DFT results

| Compound | Symmetry | Case | Functional | Remark | Result | experiment |
|---|---|---|---|---|---|---|
| YIr4In | F-43m | - | r²SCAN | - | density 15.48 g cm⁻³; avg. NN distance r_NN 2.786 Å; lattice parameter a 7.473 Å; average distance from the Ir site to its 6 nearest neighbors 2.642 Å | - |
| CaTiPt2Al | I-4m2 | - | r²SCAN | - | density 8.710 g cm⁻³; avg. NN distance r_NN 2.681 Å; lattice parameter a 4.117 Å; unit-cell parameter c 11.36 Å; average distance from the Ca site to its 16 nearest neighbors 3.355 Å | - |
| AgInGa4Te4Se4 | P-42m | - | HSE | - | density 5.407 g cm⁻³; avg. NN distance r_NN 2.544 Å; lattice parameter a 5.750 Å; unit-cell parameter c 12.34 Å; mean separation ⟨d⟩ between tellurium and its 3 closest neighbors 2.705 Å | - |
| IrNiCuAl3 | P4mm | - | r²SCAN | - | density 8.625 g cm⁻³; avg. NN distance r_NN 2.529 Å; lattice parameter a 2.948 Å; unit-cell parameter c 8.761 Å; average distance from the Ir site to its 14 nearest neighbors 2.742 Å | - |
| CaMnSiCO6 | R3 | - | HSE | - | density 3.149 g cm⁻³; avg. NN distance r_NN 1.586 Å; lattice parameter a 5.088 Å; unit-cell parameter c 16.30 Å; mean separation ⟨d⟩ between carbon and its 3 closest neighbors 1.287 Å; mean separation ⟨d⟩ between silicon and its 3 closest neighbors 1.560 Å | - |
| TiAgAl5 | P4/mmm | - | r²SCAN | - | density 4.070 g cm⁻³; avg. NN distance r_NN 2.697 Å; lattice parameter a 3.962 Å; unit-cell parameter c 7.553 Å; average distance from the Ag site to its 8 nearest neighbors 2.656 Å | - |
| L12 ZnPt3 | - | - | r²SCAN | - | density 18.28 g cm⁻³; avg. NN distance r_NN 2.755 Å; lattice parameter a 3.896 Å; average distance from the Zn site to its 12 nearest neighbors 2.755 Å | a = 3.893 Å (AuCu3 I type (L1_2)) |
| EuNi3 | R-3m | - | GGA-PBEsol | - | density 8.329 g cm⁻³; avg. NN distance r_NN 2.427 Å; lattice parameter a 4.003 Å; unit-cell parameter c 14.14 Å; average distance from the Eu site to its 2 nearest neighbors 2.700 Å | - |
| NaNO2 | Imm2 | - | HSE | - | density 2.124 g cm⁻³; avg. NN distance r_NN 1.560 Å; lattice parameter a 3.587 Å; lattice constant b 5.406 Å; unit-cell parameter c 5.564 Å; average distance from the Na site to its 7 nearest neighbors 2.512 Å | density = 2.168 g/cm³ (body-centered orthorhombic), a = 3.518, b = 5.382, c = 5.535 Å (120 K, on the paper's own axes) |
| In2TaAsO8 | Cmmm | - | r²SCAN | - | density 7.293 g cm⁻³; avg. NN distance r_NN 1.915 Å; lattice parameter a 6.592 Å; lattice constant b 6.844 Å; unit-cell parameter c 6.192 Å; average distance from the In site to its 6 nearest neighbors 2.141 Å | - |
| Sb2O2S | C2/c | - | GGA-PBEsol | - | density 5.501 g cm⁻³; avg. NN distance r_NN 2.171 Å; lattice parameter a 10.13 Å; lattice constant b 6.030 Å; unit-cell parameter c 6.607 Å; β angle of the conventional unit cell 113.1 deg | - |
| ordered Ca4NPTe0.5Se0.5 | Amm2 | - | r²SCAN | - | density 3.121 g cm⁻³; avg. NN distance r_NN 2.552 Å; lattice parameter a 6.590 Å; lattice constant b 6.580 Å; unit-cell parameter c 15.14 Å; mean separation ⟨d⟩ between tellurium and its 9 closest neighbors 3.245 Å | - |
| Ge11C | P3m1 | - | r²SCAN | - | density 5.337 g cm⁻³; avg. NN distance r_NN 2.336 Å; lattice parameter a 3.887 Å; unit-cell parameter c 19.28 Å; mean radius of the first coordination shell around the germanium site 2.405 Å | - |
| HfReSe2Te2 | P-6m2 | - | rVV10 | - | density 8.280 g cm⁻³; avg. NN distance r_NN 2.743 Å; lattice parameter a 3.664 Å; unit-cell parameter c 13.42 Å; average distance from the Re site to its 6 nearest neighbors 2.603 Å | - |
| antifluorite Li2O | - | -0.5% uniaxial strain along [001] | GGA-PBEsol | - | density 2.067 g cm⁻³; avg. NN distance r_NN 1.983 Å; distance from lithium to the closest atom in its first coordination shell 1.983 Å; d_max from Li to its first coordination shell 1.983 Å; average Poisson strain 0.048 % | unstrained Li2O (Fm-3m): density = 2.02 g/cm³ |
| V8NiPd | Cmmm | - | r²SCAN | - | density 7.230 g cm⁻³; avg. NN distance r_NN 2.557 Å; lattice parameter a 4.226 Å; lattice constant b 14.75 Å; unit-cell parameter c 4.219 Å; mean separation ⟨d⟩ between palladium and its 14 closest neighbors 2.766 Å | - |
| Hf4N2AsTe | P-6m2 | - | r²SCAN | - | density 12.15 g cm⁻³; avg. NN distance r_NN 2.424 Å; lattice parameter a 3.452 Å; unit-cell parameter c 12.51 Å; average distance from the N site to its 6 nearest neighbors 2.294 Å | - |
| CsSrH2F | P4/mmm | - | r²SCAN | - | density 3.583 g cm⁻³; avg. NN distance r_NN 2.602 Å; lattice parameter a 4.846 Å; unit-cell parameter c 4.767 Å; average distance from the Sr site to its 6 nearest neighbors 2.410 Å | - |
| ordered Mg0.2Cd0.6Hg0.2Se | R3m | - | r²SCAN | - | density 5.581 g cm⁻³; avg. NN distance r_NN 2.633 Å; lattice parameter a 4.321 Å; unit-cell parameter c 52.82 Å; average distance from the Se site to its 4 nearest neighbors 2.645 Å | - |
| ordered BaLaCuS2Te0.5Se0.5 | Amm2 | - | HSE | - | density 4.956 g cm⁻³; avg. NN distance r_NN 2.629 Å; lattice parameter a 11.41 Å; lattice constant b 4.214 Å; unit-cell parameter c 14.14 Å; mean separation ⟨d⟩ between selenium and its 2 closest neighbors 2.584 Å | - |
| Ta5Mo | Cmmm | - | r²SCAN | - | density 15.77 g cm⁻³; avg. NN distance r_NN 2.795 Å; lattice parameter a 3.257 Å; lattice constant b 13.89 Å; unit-cell parameter c 4.660 Å; mean separation ⟨d⟩ between tantalum and its 8 closest neighbors 2.842 Å | - |
| ordered RbVBr2.5Cl0.5 | Amm2 | - | r²SCAN | not the ground state | density 3.871 g cm⁻³; avg. NN distance r_NN 2.802 Å; lattice parameter a 6.403 Å; lattice constant b 7.429 Å; unit-cell parameter c 12.77 Å; mean separation ⟨d⟩ between bromine and its 2 closest neighbors 2.645 Å | - |
| Ga2O3 | R3m | - | r²SCAN | - | density 6.110 g cm⁻³; avg. NN distance r_NN 1.941 Å; lattice parameter a 3.141 Å; unit-cell parameter c 17.89 Å; minimum Ga–neighbor distance d_min 1.814 Å | Ga2O3 (corundum, R-3c): density = 6.44 g/cm³ (calculated from unit cell) |
| BeMg2Zn2Te5 | R3m | - | r²SCAN | - | density 4.675 g cm⁻³; avg. NN distance r_NN 2.628 Å; lattice parameter a 4.343 Å; average distance from the Mg site to its 4 nearest neighbors 2.748 Å | - |